Calculated properties

Task: estimate the DFT (LDA) result for a nanosheet of BiSbSe2Te in R3m (1L).
Answer: energy of cleavage 0.33 J/m2

Task: estimate the DFT (PBEsol) result for a sheet of SnC.
Answer: unit cell dimension a 3.559 angstrom, average distance from each atom to its closest neighbor 2.055 angstrom, thickness between the outermost atoms 0.000 angstrom and average distance between Sn and its 3 nearest neighbours 2.055 angstrom

Q: What does PW91 give for TaWN2 in Pmc21 (remark: doubtful: it includes the strain energy of another functional's geometry)?
A: The ΔE_f is -0.66 eV atom⁻¹.

Q: What does HSE06@PBE give for the point defect C_N in Sr2NCl in R-3m (1-in-7 replacement)?
A: The theoretical ε(lowest unoccupied) − ε(highest occupied) is 1.384 eV, the net spin magnetic moment per cell is 1 μ_B and the maximum site-projected spin moment is 0.197 μ_B.

Task: estimate the DFT (PBEsol) result for the (11-20) facet of rhombohedral GeTe (8.3 Å thin film).
Answer: average distance from each atom to its closest neighbor 2.771 angstrom, slab thickness d between the centres of the outermost atoms 6.463 angstrom and minimum distance between any two atoms 2.769 angstrom

Task: estimate the DFT (PBEsol) result for CuRh in P4/mmm.
Answer: mixing enthalpy (reference states: Rh and Cu, both in space group Fm-3m) 168.3 meV per atom

Task: estimate the DFT (PBEsol) result for the point defect V_Co^× in Fe2CoNiB2 in Fmm2 (supercell of 36 atoms).
Answer: average outward breathing displacement of the defect's nearest neighbours -0.041 angstrom and greatest distance moved by any host atom 0.124 angstrom

Q: What does DFT (r2SCAN) give for Cd6SSe5 in R3?
A: The unit cell dimension a is 7.466 angstrom and the lattice parameter c is 21.07 angstrom.

Q: What does DFT (PBEsol) give for the (100) facet of ordered W0.5Mo0.5N in Imm2 (5.7 Å thin film)?
A: The surface formation energy is 2.15 J/m2.

Task: estimate the MEAM (force field) result for PtCu2 in Immm.
Answer: volume 13.0 Å³/atom

Q: What does DFT (LDA) give for the point defect Sn_Se^× (next to 3 Pt) in SnPtSe4 in P-3m1 (supercell of 24 atoms)?
A: The mean density of states in a window of roughly ±0.4 eV centred on E_F is 0.302 states/eV per atom.

Q: What does DFT (LDA) give for a nanosheet of MoReS4 in Cm (1L)?
A: The mean density of states in a window of roughly ±0.2 eV centred on E_F is 0.473 states/eV per atom.

Q: What does DFT (r2SCAN) give for the point defect Al_Zn (site 1 of 2) in Pt3Zn3Sn2 in Pmm2 (with 8.33% aluminum)?
A: The unit cell dimension a is 4.817 angstrom, the b is 6.032 angstrom, the lattice parameter c is 4.613 angstrom, the mean distance between the dopant and its 12 nearest neighbours is 2.895 angstrom and the change in average atomic volume is 0.424 %.

Q: What does r2SCAN+rVV10 give for Al2TeSe in R3m?
A: The theoretical smallest direct gap is 1.779 eV.

Q: What does DFT (PBEsol) give for the (11-20) facet of CaAgAs in P6_3/mmc (11.1 Å thin film)?
A: The surface formation energy is 0.97 J/m2.

Task: estimate the PBE+D4 result for ordered In0.25Ga0.25Al0.5P0.75As0.25 in Pmm2.
Answer: ΔH_mix relative to Ga2Al2P3As (Pmm2) and In2Al2P3As (Pmm2) 0.399 meV per atom

Q: What does SevenNet-l3i5 (machine-learned potential) give for ordered In0.5Ga0.5Se in Cm (remark: doubtful: it includes the strain energy of another functional's geometry)?
A: The ΔE_f is -0.52 eV atom⁻¹.

Q: What does SCAN give for ZnSnO3 in C2/m?
A: The CBM effective mass is 0.24 mₑ.

Task: estimate the DFT (PBE) result for Mg substituting for Ga in In3GaO6 in R3 (1 in 4).
Answer: unit cell dimension a 5.463 angstrom, lattice parameter c 14.50 angstrom, mean distance between the dopant and its 6 nearest neighbours 2.130 angstrom and change in average atomic volume 0.673 %

Task: estimate the DFT (PBEsol) result for the (010) surface of Nb2AsP in Imm2 (3.4 Å film).
Answer: ionization potential (IP) 4.92 eV

Task: estimate the DFT (PBEsol) result for the point defect Mg_Sc (site 1 of 2) in YSc2InN4 in R3m (25% Mg-doped, under -2.4% (0001) epitaxial strain).
Answer: unit cell dimension a 3.203 angstrom, mean distance between the dopant and its 6 nearest neighbours 2.275 angstrom and change in average atomic volume 0.064 %

Task: estimate the HSE06@PBE result for the (10-10) facet of wurtzite GaP (13.4 Å thin film).
Answer: theoretical band gap 2.07 eV
Measurements on GaP (wurtzite, P63mc) find a band gap of 2.13 eV (nanostructure, 4 K).

Task: estimate the DFT (PBEsol) result for TiSiO4 in F-43m.
Answer: unit cell dimension a 7.905 angstrom

Q: What does DFT (LDA) give for the (110) facet of MnFe2Co in P4mm (3.9 Å thin film)?
A: The total magnetic moment per atom is 2.73 μB per atom.